Crystal  Space group  Method  Mean atomic volume [Å^3/atom]  experimental value
orthorhombic Ti3Co2Si3  Cmcm  SevenNet-l3i5 (machine-learned potential)  13.6  -
IrRuO4  Cmmm  PBE  10.8  -
monoclinic Zr3N2  C2/m  PBE  14.6  -
monoclinic SbSn2  P2  PBEsol  27.3  -
tetragonal YCo2Ge2  I4/mmm  MACE-MPA-0 (machine-learned potential)  16.0  -
tetragonal ZrTiSi2O8  P-4m2  LAK  22.0  -
rock-salt PbTe  -  PBEsol  33.2  volume 33.60 Å³/atom (diffraction)
hcp Cd  P6_3/mmc  SevenNet-0 (machine-learned potential)  23.0  volume 21.59 Å³/atom (diffraction)
rhombohedral ordered MgS0.25Se0.75  R3m  LDA  24.5  -
monoclinic Ga2AlSbAs2  C2  MACE-MPA-0 (machine-learned potential)  25.4  -
monoclinic Ga3Al2As3P2  Cm  PET-OMAD-S (machine-learned potential)  21.7  -
Y2AsBr3  P4/mmm  MACE-MPA-0 (machine-learned potential)  31.3  -
LiAgH3  R3c  PBE  9.6  -
hexagonal Ti3Co3GeSi2  P-62m  PBEsol  12.8  -
rhombohedral ordered ZnS0.5Se0.5  R3m  RPBE  23.3  -
orthorhombic SrFe2O3  Cmmm  MACE-MPA-0 (machine-learned potential)  14.8  -
CrB-type ScSi  -  PET-OMAD-S (machine-learned potential)  17.6  -
cubic LiH  Fm-3m  PET-OMat-S (machine-learned potential)  8.0  volume 8.45 Å³/atom (diffraction)
monoclinic Fe4Co  C2/m  PBEsol  11.0  -
hexagonal MoTe2  -  vdW-DF-cx  25.5  volume 24.96 Å³/atom (diffraction)
cubic ordered AlAs0.75P0.25  Pm-3m  PBEsol  17.6  -
cubic Na3OCl  Pm-3m  PET-MAD-S 1.6 (machine-learned potential)  17.7  volume 18.18 Å³/atom (diffraction)
4H-SnSe2  P63mc  PBE+D3(BJ)  25.6  SnSe2 (P-3m1): volume 25.74 Å³/atom (diffraction)
4H-Ag  P6_3/mmc  SCC-DFTB (tight binding)  19.3  volume 18.04 Å³/atom (diffraction)